Within DFT (r2SCAN), Ti4Zr4Bi3Sb (Amm2) is found to have a mean nearest-neighbour (NN) distance of antimony for a coordination number of 9 of 2.977 Å. Within hybrid DFT (HSE06), SrH2PbO2Cl2 (Cm, no. 8) is found to have a mean nearest-neighbour (NN) distance of chlorine for a coordination number of 2 of 2.739 Å. In3AlSb3As (Pmm2) was studied in hybrid DFT (HSE06), where its highest phonon frequency at q = 0 for the cell used in the calculation equals 317.9 cm⁻¹ and its energy of mixing ΔE_mix (reference states: In3AlAs4 and In3AlSb4, both in space group Pmm2) equals 17.47 meV per atom. Within hybrid DFT (HSE06), Ag2AuIn (F-43m, no. 216) (remark: doubtful: it includes the strain energy of another functional's geometry) is found to have a formation energy per atom of -0.1 eV per atom. Within rVV10, Ti2Ru3Ga (P4/mmm, no. 123) is found to have a formation energy per atom of -0.6 eV per atom. CdHgZn6Te8 (P3m1) was studied in PET-MAD-S 1.6 (machine-learned potential), where its volume equals 30 Å³ per atom. Bi2O2Se (I4/mmm, no. 139) (P = 2.5 GPa) was studied in DFT-PBEsol, where its lattice constant a equals 3.847 Å, its length of lattice vector c equals 11.99 Å, its D_calc equals 9.900 g/cc, its ⟨dNN⟩ equals 2.487 Å, its minimum first-shell distance around O equals 2.303 Å and its distance from O to its farthest first-shell neighbor equals 2.303 Å. Experimentally, Bi2O2Se (I4/mmm) at ambient pressure has a = 3.891, c = 12.213 Å (diffraction). spinel MgIn2O4 (Fd-3m) was studied in DFT (LDA), where its formation energy per atom equals -2.1 eV per atom. Within PET-OMAD-S (machine-learned potential), Ga6SbAs5 (Cm) is found to have a formation energy per atom of -0.2 eV per atom. Within DFT (r2SCAN), Ba3SrGe2Se8 (Pm, no. 6) (remark: doubtful) is found to have an electron effective mass m* of 0.48 m0. CaMgAu2Sn (F222, no. 22) was studied in WC, where its calculated band gap Eg equals 0.0 eV. Within GFN1-xTB (tight binding), Ga4P2AsSb (P3m1, no. 156) (under uniaxial strain of -1% in the [1-100] direction) is found to have a strain energy of 0.563 meV per atom and a σ_uniaxial (tensile > 0) of -0.788 GPa. Sr2RuH6 (Fm-3m, no. 225) (biaxial ε∥ = +3%, (001) plane) was studied in r²SCAN+D3(BJ)-ATM (remark: without LO-TO splitting), where its top zone-centre optical mode equals 1778 cm⁻¹. Zr5Sn3O16 (P1, no. 1) was studied in MACE-MPA-0 (machine-learned potential), where its bulk elastic modulus equals 202 GPa. AuPd (I4_1/amd, no. 141) was studied in LDA (VWN), where its density of states N(E) averaged over approximately EF ± 0.2 eV equals 0.849 states/eV per atom. BaMg4Ge3 (P4/mmm, no. 123) was studied in SCAN (remark: doubtful: it includes the strain energy of another functional's geometry), where its formation energy per atom equals -0.5 eV per atom. InBiV2O8 (I-4m2) was studied in DFT (r2SCAN), where its relative permittivity εr (electronic contribution, averaged over directions) equals 5.093, its long-wavelength index of refraction (isotropic average) equals 2.257 and its double refraction (ne − no) equals 0.223. CdAg2ZrS4 (I-4) was studied in PET-OMat-S (machine-learned potential), where its second-order elastic constant C44 equals 13.18 GPa, its ν_VRH equals 0.409, its polycrystalline longitudinal sound velocity equals 3.797 km/s, its polycrystalline transverse sound velocity equals 1.490 km/s and its elastic Debye temperature θD equals 171.7 K. Sc2FeRuIn2 (Amm2) (+1.2% uniaxial strain along [100]) was studied in SOGGA (remark: without LO-TO splitting), where its top zone-centre optical mode equals 284 cm⁻¹. Ni3InSn2 (P6/mmm, no. 191) (biaxial ε∥ = +3%, (0001) plane) was studied in SG4, where its lowest ω_opt(Γ) (< 0 if imaginary) equals 83.74 cm⁻¹. Within PBEsol+D3(BJ), Rb2HgGeSe4 (I-42m) (-1.5% biaxial strain in the (100) plane, other dimensions held) is found to have a calculated direct band gap of 1.482 eV. CV2 (P-3m1) was studied in PBEsol+DMFT, where its max. long-lived d moment (PM state) equals 0.093 Bohr magnetons, its largest instantaneous d-electron local moment equals 1.770 Bohr magnetons and its mass enhancement m*/m equals 1.207. CaLaCu4 (Imm2) was studied in PET-OMat-S (machine-learned potential), where its bulk elastic modulus equals 58 GPa. Zr3GeO8 (P-43m) was studied in hybrid DFT (HSE06), where its calculated band gap Eg equals 5.7 eV.